First-principles data

## Ti3AuN [Pm-3m]
r2SCAN results
volume: 14 Å³/atom

## SrPd5 [P6/mmm]
r2SCAN results
volume: 19 Å³/atom
measured: volume 18.37 Å³/atom (diffraction)

## Nd2RuAl3 [P63/mmc]
r2SCAN+rVV10 results
volume: 20 Å³/atom

## IrSb2 [P21/c]
HSE06 results
volume: 22 Å³/atom

## Ba3SrNb2O9 [P-3m1]
r2SCAN results
volume: 16 Å³/atom
measured: Ba3SrNb2O9 (P63/mmc): volume 16.33 Å³/atom (diffraction)

## LaNb3O9 [C2/m]
HSE06 results
volume: 14 Å³/atom

## SrMgNi(PO4)2 [P-1]
r2SCAN+U results
volume: 12 Å³/atom

## WRu2 [I41/amd]
r2SCAN+rVV10 results
volume: 14 Å³/atom